Calculated properties

Q: What does PET-OMAD-S (machine-learned potential) give for MgCd3Hg2S6 (P3m1) (remark: without LO-TO splitting)?
A: The top zone-centre optical mode is 355 cm-1.

Q: What does rigid-ion Morse (force field) give for LiScSn2O6 (R3) (uniaxial strain ε = +1.2% along [0001]) (remark: without LO-TO splitting)?
A: The top zone-centre optical mode is 785 cm-1.

Task: estimate the PBEsol result for Cd2PbSe2S2 (Fmm2) (remark: without LO-TO splitting).
Answer: top zone-centre optical mode 285 cm-1

Task: estimate the PBEsol result for niobium indium carbide (R3m) (remark: without LO-TO splitting).
Answer: top zone-centre optical mode 646 cm-1

Task: estimate the PBEsol result for Cd2Zn3Se4Te (Imm2) (constrained to the Mg2Zn3Se4Te lattice) (remark: without LO-TO splitting).
Answer: top zone-centre optical mode 224 cm-1

Task: estimate the PET-OMat-S (machine-learned potential) result for Ti4VC4 (I4/m) (remark: without LO-TO splitting).
Answer: top zone-centre optical mode 718 cm-1

Task: estimate the EAM (force field) result for Ag8CuNi (Cmmm) (remark: without LO-TO splitting).
Answer: top zone-centre optical mode 197 cm-1

Q: What does PBEsol give for 4H-carborundum (-0.5% equibiaxial strain in (11-20)) (remark: without LO-TO splitting)?
A: The top zone-centre optical mode is 918 cm-1.
Experiment gives unstrained SiC (3C (zinc blende), F-43m) a highest zone-centre phonon of 797.5 cm⁻¹ (292 K, FTIR reflectance).

Task: estimate the PBEsol result for MgPb5ZnTe7 (R3m) (remark: without LO-TO splitting).
Answer: top zone-centre optical mode 264 cm-1

Q: What does r²SCAN give for BaZnGe (P63/mmc) (+2.4% equibiaxial strain in (0001)) (remark: without LO-TO splitting)?
A: The top zone-centre optical mode is 171 cm-1.

Task: estimate the MACE-MPA-0 (machine-learned potential) result for ZrCoZn (Cmcm) (uniaxial strain ε = +1.6% along [001]) (remark: without LO-TO splitting).
Answer: top zone-centre optical mode 226 cm-1

Task: estimate the r²SCAN result for In5P2As2Sb (Imm2) (remark: without LO-TO splitting).
Answer: top zone-centre optical mode 315 cm-1

Q: What does PBEsol give for Ba2Ag5LaSe5S (Cm) (+0.5% equibiaxial strain in (010)) (remark: without LO-TO splitting)?
A: The top zone-centre optical mode is 227 cm-1.

Q: What does BEEF-vdW give for Hg3ZnS2Te2 (Pmm2) (remark: doubtful: the result may have an error that comes from the set-up or the analysis; without LO-TO splitting)?
A: The top zone-centre optical mode is 230 cm-1.

Task: estimate the PET-OMat-S+D3(BJ) (machine-learned potential) result for Ti3PtS4Se2Te2 (P1) (remark: without LO-TO splitting).
Answer: top zone-centre optical mode 370 cm-1

Q: What does MACE-MPA-0 (machine-learned potential) give for Cs2TeO4 (I4/mmm) (remark: without LO-TO splitting)?
A: The top zone-centre optical mode is 701 cm-1.

Q: What does PET-OMat-S (machine-learned potential) give for Al5As2Bi3 (R3m) (constrained to the Al5As2Sb3 lattice) (remark: without LO-TO splitting)?
A: The top zone-centre optical mode is 367 cm-1.

Q: What does PBEsol give for MgAg2GeS4 (I-4) (constrained to the MgAg2SnS4 lattice) (remark: without LO-TO splitting)?
A: The top zone-centre optical mode is 337 cm-1.

Q: What does r²SCAN give for BaSr5Si2O10 (Fmm2) (remark: without LO-TO splitting)?
A: The top zone-centre optical mode is 939 cm-1.

Q: What does PBEsol give for BaIrSiO6 (P312) (remark: doubtful; without LO-TO splitting)?
A: The top zone-centre optical mode is 735 cm-1.

Task: estimate the PBEsol result for Al2InGa2As5 (Cm) (-2.4% equibiaxial strain in (010)) (remark: without LO-TO splitting).
Answer: top zone-centre optical mode 370 cm-1

Task: estimate the PBEsol result for TaNb5C3 (R3) (remark: without LO-TO splitting).
Answer: top zone-centre optical mode 657 cm-1

Q: What does PBEsol give for copper monoxide (R3m) (remark: without LO-TO splitting)?
A: The top zone-centre optical mode is 446 cm-1.
In experiments on CuO (monoclinic tenorite, C2/c), the highest zone-centre phonon is 633.5 cm⁻¹ (powder, in situ Raman).

Task: estimate the r²SCAN result for CdBiO2Cl (P21/m) (remark: without LO-TO splitting).
Answer: top zone-centre optical mode 566 cm-1

Task: estimate the SevenNet-l3i5 (machine-learned potential) result for Rb2LiAlF6 (P-3m1) (remark: without LO-TO splitting).
Answer: top zone-centre optical mode 643 cm-1

Q: What does PBEsol give for Na2ScInCl6 (R3) (constrained to the Na2ScInBr6 lattice) (remark: without LO-TO splitting)?
A: The top zone-centre optical mode is 261 cm-1.

Task: estimate the r²SCAN result for Mn4Pt3Ni (P4/mmm) (remark: without LO-TO splitting).
Answer: top zone-centre optical mode 266 cm-1

Q: What does PBEsol give for Ga6P2As3Sb (P-4m2) (+1% biaxial strain in the (001) plane) (remark: without LO-TO splitting)?
A: The top zone-centre optical mode is 345 cm-1.

Q: What does HSE06 give for ScGa2Al2N5 (R3m) (+0.5% biaxial strain in the (0001) plane) (remark: without LO-TO splitting)?
A: The top zone-centre optical mode is 812 cm-1.

Task: estimate the SevenNet-0 (machine-learned potential) result for La3AsS2 (Immm) (remark: without LO-TO splitting).
Answer: top zone-centre optical mode 233 cm-1

Task: estimate the PET-MAD-S 1.6 (machine-learned potential) result for Si4C3Ge (Pmm2) (-1% biaxial strain in the (001) plane) (remark: without LO-TO splitting).
Answer: top zone-centre optical mode 796 cm-1

Task: estimate the HSE06 result for CaScSeS (R3m) (remark: without LO-TO splitting).
Answer: top zone-centre optical mode 298 cm-1